Compound; Symmetry; System; Theory; Remark; Highest optical phonon frequency at Γ [cm^-1]; expt.
Ta2MoLi; Fm-3m, no. 225; at the lattice parameters of Ta2MoZn; PBEsol; without LO-TO splitting; 453; -
Co2Pd; P-3m1; -; MACE-MPA-0 (machine-learned potential); without LO-TO splitting; 251; -
hcp Ru; P63/mmc; +2.25% shear strain between [0001] and [1-100]; MACE-MPA-0 (machine-learned potential); without LO-TO splitting; 206; -
WTaIr2Co4; Amm2; -; PET-OMat-S (machine-learned potential); without LO-TO splitting; 266; -
rock-salt CsCl; Fm-3m; at 4 GPa; PBE+D3(BJ); without LO-TO splitting; 145; CsCl (Pm-3m): highest zone-centre phonon = 101 cm⁻¹ (film, far-infrared transmission)
Hf2TiSe6; P-3m1, no. 164; -; PBE+D3(BJ); without LO-TO splitting; 279; -
In4PAs3; I-42m, no. 121; -; PBE+D3(BJ); without LO-TO splitting; 303; -
Si2CGe; I-42d, no. 122; biaxially strained by -0.75% in the (100) plane; PBEsol; without LO-TO splitting; 714; -
InBNP; P3m1; at 8 GPa; PET-OMat-S (machine-learned potential); without LO-TO splitting; 971; -
In2GaSb2As; Cm; -; PET-MAD-S 1.6 (machine-learned potential); without LO-TO splitting; 237; -
calcite-type GaBO3; -; -; PBE; without LO-TO splitting; 1227; -
CsCl-type RuAl; -; +1.6% strain along the [001] axis, no transverse cell relaxation; PBEsol; without LO-TO splitting; 315; -
Ba2ScTaO6; Pmm2, no. 25; biaxially strained by -2% in the (010) plane; PBEsol; without LO-TO splitting; 723; -
Se; P3_121, no. 152; -; LDA; without LO-TO splitting; 198; Se (trigonal, P3121): highest zone-centre phonon = 237 cm⁻¹ (A1 Raman)
InGaN2; P-4m2, no. 115; -; PBEsol; without LO-TO splitting; 607; -
Pb2SSe; R-3m, no. 166; biaxially strained by -0.75% in the (0001) plane; PET-MAD-S 1.6 (machine-learned potential); without LO-TO splitting; 189; -
PbHgSTe; Pmm2; -; PET-OMAD-S (machine-learned potential); without LO-TO splitting; 239; -
cubic BaF2; -; -; SevenNet-0 (machine-learned potential); without LO-TO splitting; 233; highest zone-centre phonon = 240.9 cm⁻¹ (fluorite, single crystal, 300 K, Raman spectroscopy)
CaMg2Sb2; P-3m1, no. 164; -1.2% uniaxial deformation along [1-100]; PBE; without LO-TO splitting; 241; -
BaYbPCl; R3m, no. 160; -; MACE-MPA-0+D3(BJ) (machine-learned potential); without LO-TO splitting; 234; -
Ge2CO2; -; sheet, biaxial strain ε_∥ = +3%; PBEsol; without LO-TO splitting; 776; -
Al3As2Sb; Imm2, no. 44; +2.4% uniaxial deformation along [100]; LDA; without LO-TO splitting; 356; -
CuAlO2; R-3m; on the lattice of CuRhO2; PBEsol; without LO-TO splitting; 662; unstrained CuAlO2 (delafossite, R-3m): highest zone-centre phonon = 767 cm⁻¹ (powder, Raman spectroscopy)
KLaTi2O6; I-42m, no. 121; -; PBEsol; without LO-TO splitting; 800; -
NaCd2; Fd-3m; -; PBE; without LO-TO splitting; 160; -
SrBiO2I; Cmcm, no. 63; biaxially strained by +1% in the (010) plane; PBEsol; without LO-TO splitting; 514; -
Cu2InAlO4; P-3m1, no. 164; -; PBEsol; without LO-TO splitting; 748; -
Y3InN4; I4/mmm; -; MACE-MPA-0 (machine-learned potential); without LO-TO splitting; 451; -
hcp Al; -; biaxially strained by -0.5% in the (0001) plane; PBE; without LO-TO splitting; 299; -
Al5InSb6; P31m, no. 157; -; PBEsol; without LO-TO splitting; 313; -
TaNb2Bi3; Cm; -; PET-OMat-S+D3(BJ) (machine-learned potential); without LO-TO splitting; 215; -
WO3; Pm-3m; +3% biaxial strain in the (001) plane, other dimensions held; PBEsol; without LO-TO splitting; 556; -